First-principles data

With PBEsol, we obtain for the (101̄0) Ag1 Cu2 Pd3 surface (space group No. 164) (film thickness 9.4 Å) (remark: doubtful) a work function of 4.91 eV.
With PBEsol, we obtain for La2 Pd1 Pt1 (space group No. 166) a lowest optical phonon at the zone centre (negative if imaginary) of 79.59 cm⁻¹.
With MS-PBEl, we obtain for a (010) film of BaRh2In5 (about 8 Å thick (on the ordered crystal's own axes)) a density of states within about 0.2 eV of the Fermi level of 0.595 states/eV per atom.
Calculations on a neutral Zn vacancy (site 2 of 5) in Cd1 Mg2 O8 Zn5 (space group No. 156) (supercell size: 64 atoms) with LDA (remark: doubtful: the moment doesn't fit the electron count, so bands are partly filled on this k-mesh) yield a net spin moment of the cell of 1.659 μB and a largest spin moment on one atom of 0.333 μB.
With HSE06, we obtain for the (101̄0) Pd1 Se2 Zr6 surface (space group No. 189) (film thickness 12.9 Å) a density of states within about 0.2 eV of the Fermi level of 0.687 states/eV per atom.
With r2SCAN, we obtain for a (101) film of NbIr (about 9 Å thick, with Ta for the outermost Nb) a density of states within about 0.2 eV of the Fermi level of 0.806 states/eV per atom.
Calculations on a sheet of TaSe3 (space group P21/m) (1 layer) with r2SCAN+D3(BJ) yield a cleavage energy of 0.45 J/m2.
With PBEsol, we obtain for Ga4Al2P3As3 (space group P-4m2) an elastic constant C13 of 56.33 GPa, an elastic constant C33 of 120.1 GPa, an elastic constant C44 of 58.17 GPa, a Poisson's ratio (Hill average) of 0.253 and a Vickers hardness (empirical estimate) of 6.928 GPa.
With LDA, we obtain for Al1 P1 S1 Si1 (space group No. 156) (remark: without LO-TO splitting) a highest zone-center phonon frequency of 528 cm-1.
With r2SCAN+SOC, we obtain for the (100) surface of Au2Ag3Zn6 (space group C2/m) (12.5 Å film) (remark: doubtful) a work function of 4.39 eV.
Calculations on a vanadium dopant on a Co site in Co1 Ga1 Mn2 (space group No. 216) (sublattice concentration 1/8) with PBEsol (remark: doubtful: the cells may be in different spin or electronic states, so their differences needn't come from the stated change) yield a substitution energy of 1.01 eV.
With r2SCAN, we obtain for the (100) surface of TaNb6Mo2 (space group C2/m) (4.9 Å film) a work function of 3.52 eV.
Calculations on TiFe2Si (space group Fm-3m) with BEEF-vdW yield a computed smallest direct gap of 0.442 eV. When TiFe2Si (full Heusler L2_1, Fm-3m) is measured, the band gap is 0.4 eV (film, 300 K, optical absorption).
Calculations on a Cl dopant on a S site (site 2 of 6) in Cd4 Mg3 S6 Se1 (space group No. 8) (sublattice concentration 1/12) with LDA (remark: doubtful: it includes the strain energy of another functional's geometry) yield a substitution energy of 0.98 eV.
With HISS, we obtain for the (110) Pt3 Rh1 V2 surface (space group No. 25) (film thickness 4.4 Å) (remark: doubtful: it includes the strain energy of another functional's geometry) a surface energy of 2.09 J/m2.
With LDA, we obtain for the (110) Cu1 Pt4 surface (space group No. 87) (film thickness 12.9 Å) a work function of 5.62 eV.
With SevenNet-l3i5 (machine-learned potential), we obtain for the (101̄0) Ba2 Ca7 surface (space group No. 162) (film thickness 11.9 Å) a surface energy of 0.22 J/m2.
Calculations on a neutral Cr vacancy in C4 Cr1 Ta1 Zr2 (space group No. 65) (vs. pure elements, 32 atoms/cell) with SevenNet-l3i5 (machine-learned potential) yield a formation energy of 3.09 eV.
Calculations on the (110) Pd1 Y3 Zn2 surface (space group No. 123) (film thickness 9.9 Å) with HSE06 (remark: doubtful: it includes the strain energy of another functional's geometry) yield a surface energy of 1.15 J/m2.
Calculations on Cl6 Cr1 Cs2 In1 (space group No. 225) with PBEsol (remark: not the ground state) yield a volume of 28.9 Å³/atom.
Calculations on Be1 Cl4 Cu2 (space group No. 121) with GFN1-xTB (tight binding) yield a volume of 21.5 Å³/atom.
Calculations on the (010) surface of Pb4SnS4Se (space group Cm) (8.4 Å film) with HSE03 yield a computed band gap of 1.65 eV.
Calculations on Bi substituting for Mo (site 2 of 2) in Mo3VS6Se2 (space group P-6m2) (1 in 9) with HSE06 (remark: doubtful: the moment doesn't fit the electron count, so bands are partly filled on this k-mesh) yield a computed gap between filled and empty levels of 0.000 eV, a net spin moment of the cell of 3.556 μB and a largest spin moment on one atom of 1.225 μB.
With r2SCAN, we obtain for Si2 Ti1 W1 (space group No. 31) a volume of 14.4 Å³/atom.
With r2SCAN, we obtain for the (010) Co5 Ir1 surface (space group No. 8) (film thickness 6.4 Å) a work function of 4.55 eV.
Calculations on the (010) Br2 Cl1 In1 Sr1 surface (space group No. 11) (film thickness 14.1 Å) with r2SCAN yield an ionization energy of 5.81 eV.
Calculations on the (100) Cu1 Ga1 O3 S1 Sr2 surface (space group No. 129) (film thickness 9.6 Å) with r2SCAN yield a mean distance to the nearest neighbour of 2.139 Å, a distance between the film's outermost nuclei of 8.028 Å and a shortest distance between two atoms of 1.822 Å.
With PET-OMat-S+D3(BJ) (machine-learned potential), we obtain for a neutral Te vacancy (site 1 of 2) in S1 Sb3 Te2 (space group No. 164) (vs. pure elements, 48 atoms/cell) a formation energy of 1.48 eV.
Calculations on C1 N7 V8 W4 Zr4 (space group No. 42) with HSE06 (remark: doubtful: it includes the strain energy of another functional's geometry) yield an energy of mixing from ZrV2WN2 and ZrV2WC2 in the Pmma structure of 1.846 meV/atom.
With r2SCAN+D3(BJ), we obtain for Cu1 Ge2 O7 Sr2 (space group No. 113) a net magnetic moment of 0.08 μB/atom.
With PBEsol, we obtain for Ag2 In1 Y1 (space group No. 225) a lattice constant a of 6.872 Å, a density of 8.585 g/cm³, a mean distance to the nearest neighbour of 2.976 Å and a mean distance from Y to its 8 nearest neighbours of 2.976 Å. Experimentally, Ag2 In1 Y1 (Fm-3m) has a = 6.914 Å (diffraction).
Calculations on Ca2 O2 S2 Sn1 (space group No. 55) with LDA (remark: doubtful: it includes the strain energy of another functional's geometry) yield a formation energy of -2.08 eV/atom.